Simulation summary

1. Bi₃In₅ in I4/mcm, tetragonal: r2SCAN meta-GGA atomic volume 29 Å³ per atom
2. Ni₃Pt₄ in R3, rhombohedral, no spin: r2SCAN meta-GGA atomic volume 13 Å³ per atom
3. Ca7ZnTi8Te8O48 in P312: r²SCANh atomic volume 13 Å³ per atom
4. Co2Ga2Ge in P-3m1: r2SCAN meta-GGA atomic volume 13 Å³ per atom
5. O₈Si₂V₃ in P2₁/c, monoclinic: r²SCAN+rVV10 atomic volume 11 Å³ per atom
6. Li12AuPa3Se16 in C2: r2SCAN meta-GGA atomic volume 22 Å³ per atom
7. LaLi₃Pt₂ in P6/mmm, hexagonal: r2SCAN meta-GGA atomic volume 18 Å³ per atom
8. monoclinic wolframite-type CuWO4 in P2/c: r2SCAN meta-GGA atomic volume 11 Å³ per atom [experiment: CuWO4 (P-1): volume = 11.02 Å³/atom (diffraction)]
9. LiO₆TaTe in R3, rhombohedral: DFT (PBEsol) atomic volume 11 Å³ per atom
10. Ba(C₃H₂O₃N₃)₂·2H₂O in P-1, triclinic: r²SCAN+rVV10 atomic volume 10 Å³ per atom
11. Br₆CaRb₄ in R-3c, rhombohedral: r2SCAN meta-GGA atomic volume 38 Å³ per atom
12. ErISe in Pmmn, orthorhombic: r²SCAN+D4 atomic volume 35 Å³ per atom
13. GeS₄Sr₂ in P2₁/m, monoclinic: r2SCAN meta-GGA atomic volume 25 Å³ per atom
14. Zr2Al3C4 in P63/mmc: r²SCAN+rVV10 atomic volume 12 Å³ per atom
15. BPSi₂ in I-42d, tetragonal: HSEsol atomic volume 15 Å³ per atom
16. Pb₃ZnZr₅ in P6₃/mcm, hexagonal: r2SCAN meta-GGA atomic volume 22 Å³ per atom
17. As₂CdO₈Zr in C2/m, monoclinic: r2SCAN meta-GGA atomic volume 14 Å³ per atom
18. Cu₂O₅V in P2₁/c, monoclinic: r²SCAN+U+rVV10 atomic volume 12 Å³ per atom
19. AlNi₂ in P-3m1, trigonal: r2SCAN meta-GGA atomic volume 11 Å³ per atom
20. AlGa₁₀ZnZr₄ in P4mm, tetragonal: r²SCAN+rVV10 atomic volume 17 Å³ per atom
21. BiSTe in C2/m, monoclinic: r²SCAN+rVV10 atomic volume 30 Å³ per atom
22. Cu₈In₇Mg₁₆MoSe₃₂ in P1, triclinic: r²SCAN+rVV10 atomic volume 25 Å³ per atom
23. ilmenite-type magnesium metastannate in R-3, rhombohedral: r2SCAN meta-GGA atomic volume 11 Å³ per atom
24. Al₃NZr₅ in P6₃/mcm, hexagonal: DFT (PBEsol) atomic volume 18 Å³ per atom
25. In31IrTe16Se32 in Cm: r²SCAN+rVV10 atomic volume 33 Å³ per atom
26. PtAg6 in R-3m: r2SCAN meta-GGA atomic volume 17 Å³ per atom
27. Pd₂Rh in I4/mmm, tetragonal: DFT (PBEsol) atomic volume 14 Å³ per atom
28. AgCuHgSe₄Sn in I-4, tetragonal: r²SCAN+rVV10 atomic volume 26 Å³ per atom
29. Ta2Ru3Sn2 in R3m: r2SCAN meta-GGA atomic volume 17 Å³ per atom
30. CsSbSnTe₃ in P3m1, trigonal: r²SCAN+rVV10 atomic volume 37 Å³ per atom
31. Bi₂Se in P-3m1, trigonal: r²SCAN+rVV10 atomic volume 32 Å³ per atom
32. Ba₂Hf₇O₁₆ in R-3, rhombohedral: r²SCAN0 atomic volume 13 Å³ per atom